Simulation summary

[r²SCAN] Ti24O47(O2) [Amm2]: volume = 10.3 Å^3/atom
[r²SCAN] GdRh3 [R-3m]: ΔHf = -0.56 eV per atom
[HSE06] As4 Ga4 Hg1 Se1 [R3m, rhombohedral]: computed band-gap energy = 0.99 eV
[r²SCAN] N1 Sn3 V2 Zr3 [P6_3/mcm, hexagonal]: computed band-gap energy = 0.00 eV
[r²SCAN+rVV10] Bi3 Lu5 S12 [P2_1/m, monoclinic]: average energy of the polar LO modes = 30 meV
[r²SCAN] Hf9V11Si10 [Pmm2]: net magnetic moment μ = 0.00 μB per atom
[HSE06] Co7 Mo8 O48 Pd1 Sr16 [P-1, triclinic] (remark: the magnetic order is undecided): net magnetic moment μ = 0.04 μB per atom
[r²SCAN] Ge8 Hf5 Sc3 Se24 Y1 [Cm, monoclinic]: bulk modulus B = 30 GPa
[r²SCAN] Co1 Cu2 O2 S2 Sr2 [I4/mmm, tetragonal]: magnetization = 0.00 T, lowest energy among non-FM spin configurations, referenced to FM = -98 meV per magnetic atom
[r²SCAN] Bi3Ru3O11 [Pn-3]: volume = 11.9 Å^3/atom; vs experimental value: volume = 11.84 Å³/atom (diffraction)
[PBEsol] Ba1 Co1 Ga6 [P4/mmm, tetragonal]: bulk modulus B = 75 GPa
[r²SCAN] BaPdAl [P213], (210) surface: surface formation energy = 0.74 J/m²
[PET-MAD, on structures that it relaxed and DFT didn't] CuPt2O3 [P2/m], (11-2) surface (remark: on (11−2), O next to Pt, H to O and Pt): ΔE‡(H2O* dissociation, MLIP//MLIP) = 0.44 eV, energy of the H2O dissociation transition state, optimised and evaluated with a machine-learned interatomic potential = -0.77 eV
[r²SCAN+rVV10] As7 N1 Sr6 [P1, triclinic]: volume = 27.6 Å^3/atom
[r²SCAN+rVV10] SrCu2GeSe4 [Ama2]: ρ = 5.34 g/cm³, energy above the convex hull of competing phases = 13 meV atom⁻¹, cohesive energy Ec = 3.94 eV per atom; vs experimental value: density = 5.279 g/cm³ (orthorhombic, single crystal, from X-ray cell)
[r²SCAN] Ga2 Nb1 [Pnma, orthorhombic]: volume = 16.1 Å^3/atom
[r²SCAN] SmTiGe [P4/nmm], elements: metals: minimum swap energy ΔE_swap over pairs of unlike atoms = 2.09 eV
[r²SCAN+rVV10] Al3 C3 Nd1 (11-20) [R3m, rhombohedral]: surface formation energy = 2.00 J/m²
[r²SCAN+rVV10] Ho1 Na1 Se2 [R-3m, rhombohedral]: ΔHf = -1.99 eV per atom
[derived from HSE06, and from the study of doping limits (r²SCAN, against HSE06's band edges)] KSrCaNF2 [P21/m]: energy difference between the n-type and p-type doping limits = 0.66 eV
[HSE06] PtSnTe [Pca21]: computed smallest valence-to-conduction band separation at the same k-point = 0.37 eV, computed Eg (with SOC) = 0.15 eV
[r²SCAN] N8 Si6 Sr1 [Pmn2_1, orthorhombic]: ΔHf = -1.18 eV per atom
[r²SCAN] NbSe (niobium monoselenide) [P-43m, cubic]: bulk modulus B = 82 GPa
[r²SCAN, at 300 K with vibrations] Ba3 O6 Rb1 Ta1 [R-3c, rhombohedral]: V(300 K) from r2SCAN with phonon contributions = 18.17 Å^3/atom
[r²SCAN] La2 O11 Pb4 [P2_1/c, monoclinic]: ΔHf = -1.78 eV per atom
[r²SCAN] Ag3 Hg1 Pd4 [Amm2, orthorhombic]: modulus of elasticity in shear = 38 GPa, Young's modulus = 104 GPa
[r²SCAN+rVV10] K2Zn13Te14 [P-4m2]: area-averaged γ of the equilibrium crystal shape (ECS) = 0.34 J/m², Wulff area fraction of the main facet family = 37 %, flatness of the minimum-surface-energy crystal shape = 1.95, equilibrium crystal shape (ECS) elongation = 1, sphericity of the Wulff shape = 0.85, E_f of a 5 nm nanoparticle = -0.506 eV per atom
[RPBE] YRh2B2 [Fddd], (111) surface, slab: large: ΔE_H (RPBE) = -0.52 eV, ΔE_N (RPBE) = -1.48 eV, RPBE adsorption energy difference E_ads(H) − E_ads(N) = 0.96 eV
[r²SCAN+rVV10] Heusler Fe2TiSn (110): WF = 4.54 eV
[PBEsol] YTi5Pt5AuGe6 [Pmm2]: computed band-gap energy = 0.62 eV
[r²SCAN] Ag1 Cu3 Lu4 [Im-3m, cubic]: modulus of elasticity in shear = 41 GPa, Young's modulus = 105 GPa
[r²SCAN] Nb1 O8 Sr6 [Fm-3m, cubic]: ρ = 4.81 g/cm³, energy above the convex hull of competing phases = 65 meV atom⁻¹, cohesive energy Ec = 5.62 eV per atom